Formula & Symmetry & Case & Functional & Remark & Result & experiment \\
\hline
MoW3GeSi7 & Amm2 & -1.5% biaxial strain in the (010) plane & DFT (PBE) & - & density of electronic states g(E) within roughly 0.4 eV on either side of the Fermi level 0.139 states/eV per atom; E_strained − E_unstrained 9.768 meV/atom; half-trace of the in-plane stress tensor (compression negative) -7.745 GPa & - \\
SnCd8SiGe2 & I4/mmm & - & DFT-LDA & - & density of electronic states g(E) within roughly 0.4 eV on either side of the Fermi level 0.258 states/eV per atom & - \\
NbTaTiC3 & P-3m1 & P-3m1 order with 0% unlike pairs & DFT (PBEsol) & - & density of electronic states g(E) within roughly 0.4 eV on either side of the Fermi level 0.333 states/eV per atom & - \\
VTiSi2 & Pmm2 & - & TPSS & - & density of electronic states g(E) within roughly 0.4 eV on either side of the Fermi level 0.679 states/eV per atom & - \\
Al8BGe5 & R-3m & - & DFT (PBEsol) & - & density of electronic states g(E) within roughly 0.4 eV on either side of the Fermi level 0.277 states/eV per atom & - \\
Fe2PCl & P4mm & - & rev-vdW-DF2 & doubtful & density of electronic states g(E) within roughly 0.4 eV on either side of the Fermi level 0.778 states/eV per atom & - \\
W8Ti2ZrHf & P3m1 & -1.2% biaxial strain in the (0001) plane & DFT-LDA & - & density of electronic states g(E) within roughly 0.4 eV on either side of the Fermi level 0.609 states/eV per atom & - \\
dinickel phosphide & Pnma & - & vdW-DF-C09 & - & density of electronic states g(E) within roughly 0.4 eV on either side of the Fermi level 0.605 states/eV per atom & - \\
C14 Laves phase Fe2Nb & - & +1.5% shear strain between [0001] and [1-100] & DFT (PBEsol) & - & density of electronic states g(E) within roughly 0.4 eV on either side of the Fermi level 1.405 states/eV per atom; electron spin polarization in an energy window around EF -5.72 %; largest atomic spin magnetic moment 1.354 μ_B & - \\
Ni5Pt4Fe3 & Pmmm & - & DFT-LDA & - & density of electronic states g(E) within roughly 0.4 eV on either side of the Fermi level 0.997 states/eV per atom; electron spin polarization in an energy window around EF -48.10 %; largest atomic spin magnetic moment 2.930 μ_B & - \\
MgCuHgO3 & Pmm2 & at 12 GPa & DFT (PBEsol) & - & density of electronic states g(E) within roughly 0.4 eV on either side of the Fermi level 0.420 states/eV per atom & - \\
fcc titanium & - & - & DFT (PBE) & - & density of electronic states g(E) within roughly 0.4 eV on either side of the Fermi level 1.692 states/eV per atom & - \\
manganese mononitride & I-4m2 & +1.5% biaxial strain in the (001) plane & LAK & - & density of electronic states g(E) within roughly 0.4 eV on either side of the Fermi level 0.631 states/eV per atom; largest atomic spin magnetic moment 2.903 μ_B & unstrained MnN (theta-MnN, tetragonally distorted NaCl type, I4/mmm): ordered moment = 3.3 μB (for Mn, 300 K, neutron powder diffraction) \\
WTiV2O8 & P2/m & +3% uniaxial strain along [001] & DFT (PBE) & - & density of electronic states g(E) within roughly 0.4 eV on either side of the Fermi level 0.458 states/eV per atom; electron spin polarization in an energy window around EF 77.88 %; largest atomic spin magnetic moment 1.396 μ_B; E_strained − E_unstrained 4.548 meV/atom; uniaxial normal stress (compression negative) 4.905 GPa & - \\
Mo2W5N7 & P-6m2 & +1.5% shear strain between [0001] and [11-20] & DFT (PBEsol) & - & density of electronic states g(E) within roughly 0.4 eV on either side of the Fermi level 0.521 states/eV per atom; E_strained − E_unstrained 0.864 meV/atom; tangential stress 1.728 GPa & - \\
HfZrTiN3 & P-6m2 & - & DFT-LDA & - & density of electronic states g(E) within roughly 0.4 eV on either side of the Fermi level 0.301 states/eV per atom & - \\